Simulation summary

At the HSE06+D3(BJ) level, C2Br3N [No. 14] (at 1.5 GPa) shows a theoretical electronic band gap of 4.47 eV.
When unstrained AgBi3S5 (C2/m) is measured, the band gap is 0.6 eV (polycrystal, 295 K, diffuse reflectance absorption edge). At the PBEsol level, AgBi3S5 [No. 12] (+1.5% biaxial strain in the (100) plane) shows a theoretical electronic band gap of 0.33 eV.
When unstrained CuCrO2 (R-3m) is measured, the band gap is 3.2 eV. At the PBEsol level, 2H-cuprous chromite (+1.5% biaxial strain in the (0001) plane) shows a theoretical electronic band gap of 0.98 eV.
As measured, IrGe (Pnma) has a band gap of 0 eV (a metal, no gap). According to PBEsol, IrGe [Pnma] has a theoretical electronic band gap of 0.00 eV.
At the HSE06 level, Cd7STe6 [No. 160] (-0.5% biaxial strain in the (0001) plane) shows a theoretical electronic band gap of 1.20 eV.
At the PBEsol0 level, cubic Mn3B7O13Br (spins up-up-down) shows a theoretical electronic band gap of 5.42 eV.
At the HSE06 level, V4ZnAlC2 [No. 187] (+2% uniaxial strain along [1-100]) shows a theoretical electronic band gap of 0.00 eV.
At the mBEEF level, V2PdCu [No. 123] (+1.5% shear strain between [001] and [110]) shows a theoretical electronic band gap of 0.00 eV.
At the PBEsol level, Mg2PbHg4Te7 [R3m] (remark: doubtful: the gap is so narrow that the bands may be crossed or inverted) shows a theoretical electronic band gap of 0.03 eV.
According to PBEsol+SOC, MnCrP2 [P63/mmc] (on the lattice of MnWP2) has a theoretical electronic band gap of 0.00 eV.
At the HSE06 level, Ta3Mo5 [Imm2] (at 4 GPa) shows a theoretical electronic band gap of 0.00 eV.
At the PBEsol+DMFT level, Cr5Co [Cmmm] (on the lattice of V5Co) shows a theoretical electronic band gap of 0.00 eV.